Calculated properties

| Compound | Space group | Case | Method | Remark | Result | measured |
|---|---|---|---|---|---|---|
| ordered Sn0.25Ge0.25Si0.5O2 | Pmmm | - | PBEsol | - | transverse sound velocity v_t of the polycrystalline aggregate 4.978 km s⁻¹; Debye temperature (elastic) 781.2 K | - |
| Hf5CP3N | Cm | - | PBE | - | ΔH_f -1.15 eV/atom | - |
| Si3GeSn2 (100) | Imm2 | H-terminated 8.2 Å slab | PW91 | - | electron affinity (EA) 3.48 eV | - |
| AgCd | Pm-3m | (110) surface, 4.7 Å film | r2SCAN | - | computed E_g 0.00 eV | bulk AgCd (Pm-3m): band gap = 0 eV (metallic, no gap) |
| ordered Cd0.4Zn0.6S (11-20) | R3m | d_slab = 7.8 Å | PBEsol | - | ionization potential (IP) 6.14 eV | - |
| RuSe2 | Pa-3 | - | PBEsol | - | atomic volume 17.3 Å³/atom | volume = 17.42 Å³/atom (diffraction) |
| SnSi4C2Ge3 | Cm | neutral C vacancy (next to 2 Si), 30-atom cell, from the pure elements | r2SCAN | - | E_form 1.26 eV | - |
| Rh | - | (11-20)-cut slab, film thickness ~8 Å | RPBE+SOC | - | work function φ 4.35 eV | - |
| CrO2 | - | (001)-cut slab, t ≈ 7 Å, outermost O atoms replaced with S | PBEsol | - | near-Fermi-level density of states (DOS, window half-width ≈ 0.2 eV) 0.338 states/eV per atom; spin polarisation near the Fermi level 95.87 %; largest on-site spin moment 2.619 μB | - |
| ZB InP (110) | - | d_slab = 16.8 Å | PBE | - | computed E_g 0.88 eV | bulk InP (F-43m): band gap = 1.35 eV (300 K) |
| Ca3La3CdPb | R-3m | - | PBE | - | near-Fermi-level density of states (DOS, window half-width ≈ 0.4 eV) 1.040 states/eV per atom | - |
| Se | P3121 | neutral Li interstitial, 27-atom cell, from the pure elements | r2SCAN | doubtful: it includes the strain energy of another functional's geometry | E_form -0.34 eV | - |
| RuIn3 (001) | P42/mnm | d_slab = 3.7 Å | PET-OMAD-S (machine-learned potential) | - | specific surface energy 1.38 J/m^2 | - |
| TiVSi4 | Amm2 | (010) surface, 3.5 Å film | PBE | - | work function φ 4.61 eV | - |
| zincblende Si0.5Ge0.5 | F-43m | - | HSE06 | - | computed E_g 1.16 eV | Si0.5Ge0.5 (alloy, amorphous): optical gap = 1.43 eV (film, hydrogenated a-Si,Ge:H, about 50 at.% Ge, magnetron sputtered, Tauc plot) |
| Ta2VN3 | P-6 | Ta-site Hf (6-fold site), 25% Hf-doped | r2SCAN | - | near-Fermi-level density of states (DOS, window half-width ≈ 0.4 eV) 0.182 states/eV per atom | - |